Compound  Space group  System  observed  Functional  Remark  Volume [Å³/atom]
BaSr2MgSi2O8  P-3m1  -  -  rigid-ion Morse (force field)  -  13.6
AlGaP2  P-4m2  -1.5% uniaxial strain along [110]  -  LDA  -  19.9
Ti₂PdAu  Pmm2, No. 25  uniaxial strain ε = -0.75% along [001]  -  EAM (force field)  -  17.2
Ga₃ScAl₂N₆  P31m, No. 157  (0001)-plane biaxial strain: +1%  -  GGA-PBEsol  -  11.6
Ba₂RuNbO₆  Pmmm, No. 47  -  -  GGA-PBEsol  -  13.1
ScAl₂F₉  P4/mmm, No. 123  -  -  GGA-PBEsol  doubtful  13.3
yttrium hexaboride (YB₆)  Pm3̄m, No. 221  (111)-plane biaxial strain: +1.5%  -  r²SCAN  -  9.9
fluorite-type AuIn₂  -  -  volume = 22.91 Å³/atom (diffraction)  GGA-PBEsol  -  23.2